compound & space group & case & experiment & functional & remark & result \\
\hline
Mn3NbTi2 & P4/mmm, no. 123 & -2.25% strain along [001], no Poisson relaxation & - & r2SCAN meta-GGA & - & reflectance at 589 nm 56.67 %; index of refraction n for 589 nm light 5.045; Im(ñ) at 589 nm 3.167; index of refraction n for 193 nm light 0.754; Im(ñ) at 193 nm 2.759 \\
ClSeY & Pmmn, no. 59 & - & - & rev-vdW-DF2 & - & average volume per atom 28.4 A^3/atom \\
CoGeIrSc & F-43m, no. 216 & - & - & WC & - & electronic DOS in a window of about ±0.2 eV centered on the Fermi energy 0.327 states/eV per atom; ⟨vF⟩ 4.456 10⁵ m/s; spin polarisation in the vicinity of the Fermi level 89.52 %; maximum site-projected spin moment 0.977 μ_B \\
KLuO2 & P63/mmc, no. 194 & at a pressure of 10 GPa & - & WC & - & calculated lowest direct bandgap 4.078 eV \\
Ba2O6SbTb & Fm-3m, no. 225 & - & volume = 15.09 Å³/atom (diffraction) & SevenNet-l3i5 (machine-learned potential) & - & average volume per atom 15.6 A^3/atom \\
H3PSe4 & Cm, no. 8 & - & - & rev-vdW-DF2 & doubtful & me* 0.97 m0 \\
SrCaIrRh3 & R3m & +3% biaxial strain in the (11-20) plane & - & PET-MAD-S 1.6 (machine-learned potential) & - & E_strain 19.65 meV per atom; mean biaxial stress (tension positive) 5.391 GPa \\
PdPt5Ta4 & P4/mmm, no. 123 & - & - & EAM (force field) & doubtful: it relaxed to a cell whose proportions differ from the given one's by over 8% & average volume per atom 16.2 A^3/atom \\
CrGaIrRu & R3m, no. 160 & - & - & PET-OMat-S (machine-learned potential) & - & average volume per atom 13.8 A^3/atom \\
monoclinic benzene (C6H6) & - & under biaxial strain of -3% in the (001) plane & - & mTASK & - & me* 2.14 m0 \\
Cu2Pt5Zr & I4/mmm, no. 139 & - & - & SevenNet-l3i5 (machine-learned potential) & - & elastic constant C44 85.16 GPa; Poisson's ratio (Voigt–Reuss–Hill average) 0.343; polycrystalline longitudinal sound velocity 4.216 km s⁻¹; isotropic aggregate VS 2.060 km s⁻¹; Debye temperature from elastic constants 278.6 K \\
MgCu5Sn & P4/mmm & on the lattice of MgPt5Sn & - & GGA-PBEsol & - & reflectance at 589 nm 79.29 %; index of refraction n for 589 nm light 1.092; Im(ñ) at 589 nm 4.089; index of refraction n for 193 nm light 0.653; Im(ñ) at 193 nm 1.591 \\
Pb3Ge2O7 & R-3c & - & - & HSE06 hybrid DFT & - & calculated lowest direct bandgap 3.362 eV \\
GaMg4PbPt2 & P-6m2, no. 187 & lattice parameters set to Mg4Pt2GaGe values & - & mBEEF & - & reflectance at 589 nm 52.97 %; index of refraction n for 589 nm light 3.269; Im(ñ) at 589 nm 3.095; index of refraction n for 193 nm light 1.346; Im(ñ) at 193 nm 1.720 \\
CuO4RbW & I-4, no. 82 & under biaxial strain of +3% in the (001) plane & - & r2SCAN meta-GGA & - & E_strain 4.581 meV per atom; mean biaxial stress (tension positive) 1.394 GPa \\
B2CrGaO6 & R-3, no. 148 & up-up-down magnetic order & - & PBEsol+SOC & - & maximum site-projected spin moment 2.800 μ_B; largest magnitude of the atomic orbital moment μL 0.031 μ_B; energy relative to the ferromagnetically initialized state 0.498 meV per Cr atom \\
RhCu & I41/amd & - & - & MACE-MPA-0 (machine-learned potential) & - & Hill shear modulus 64.65 GPa; E_VRH 172.6 GPa; elastic constant C11 215.3 GPa; elastic constant C12 152.6 GPa; elastic constant C13 148.2 GPa; elastic constant C33 241.9 GPa \\
Al3Ir3NbTa2 & Amm2, no. 38 & - & - & GGA-PBEsol & - & average volume per atom 15.4 A^3/atom \\
Mo2NbSi2V3 & Pmm2, no. 25 & - & - & OFR2 & - & electronic DOS in a window of about ±0.2 eV centered on the Fermi energy 0.664 states/eV per atom \\
Pb5Se7Sn2 & Immm, no. 71 & Immm configuration, 43% heteroatomic pairs & - & HSE12s & - & calculated lowest direct bandgap 0.257 eV \\
tin niobate (SnNb2O6) & C2/c, no. 15 & under biaxial strain of +3% in the (001) plane & - & PET-MAD-S 1.6 (machine-learned potential) & - & E_strain 14.30 meV per atom; mean biaxial stress (tension positive) 5.687 GPa \\
palmierite-type barium orthovanadate & - & under biaxial strain of +1% in the (0001) plane & - & G0W0+BSE & - & lowest direct exciton binding energy 1.971 eV; energy of the lowest optically active exciton 4.519 eV; refractive index at 589 nm including excitonic effects 1.926 \\
Al2BaFe2O7 & P63/m, no. 176 & at a pressure of 4.5 GPa & - & HSE06 hybrid DFT & - & me* 3.02 m0 \\
Nb2Ru3Ta3 & Cmmm, no. 65 & - & - & r2SCAN meta-GGA & - & electronic DOS in a window of about ±0.2 eV centered on the Fermi energy 0.630 states/eV per atom \\